Simulation summary

| formula | space group | system | functional | remark | calculated band gap Eg [eV] | experimental value |
|---|---|---|---|---|---|---|
| AgAl | R-3m | biaxial ε∥ = +1.2%, (0001) plane | rSCAN | - | 0.00 | - |
| PtCoNi2Si8 | P4mm | - | PW91 | - | 0.00 | - |
| Ge5Si2C3 | Cm | P = 4 GPa | LAK | - | 0.00 | - |
| Fe6PtCo | P4/mmm | +3% biaxial (110) strain at constant perpendicular cell length | MS2 | - | 0.00 | - |
| barium peroxide (BaO2) | Fm-3m | - | GGA-PBE | - | 0.00 | - |
| LuGaO3 | P3m1 | biaxial ε∥ = -1.2%, (0001) plane | GGA-PBEsol | doubtful | 1.54 | - |
| Hf2ZrNiSi4 | Pm | -1% uniaxial strain along [010] | r²SCAN | - | 0.00 | - |
| IrCo3 | Cmmm | - | WC | - | 0.00 | - |
| Al5GaN6 | P31m | -3% uniaxial strain along [0001] | HSE06@PBE | - | 5.09 | - |
| cubic cesium lead bromide | - | - | GGA-PBE | - | 1.70 | - |
| ScNbO4 | Cmmm | -1.5% uniaxial strain along [010] | DFT-LDA | - | 2.01 | unstrained ScNbO4 (monoclinic wolframite-type, P2/c): band gap = 4.8 eV (powder, UV-vis diffuse reflectance) |
| SbNbSe4 | P-6m2 | - | r²SCAN+rVV10 | - | 0.00 | - |
| Sn4PbGeTe6 | C2/m | - | rSCAN | - | 0.34 | - |
| Li4PCl | R-3m | -1% biaxial strain in the (0001) plane | r²SCAN0 | - | 2.38 | - |
| wurtzite MgO | P63mc | - | WC | - | 3.38 | MgO (Fm-3m): band gap = 7.7 eV (approximate) |
| Pb4SSeTe2 | Pmm2 | - | HSE | - | 0.91 | - |